crystal, method, average volume per atom [Å3/atom], measured
hcp Al, WC, 16, Al (Fm-3m): volume 16.41 Å³/atom (diffraction)